First-principles data

BaSnF4, two-dimensional structure / PBE+D3 / electron affinity: 1.00 eV
zinc-blende ZnS(110) surface, 17.1 Å slab / RPBE / ionization energy: 5.96 eV; vs measured: ionisation energy = 7.5 eV ((110) face, photoemission)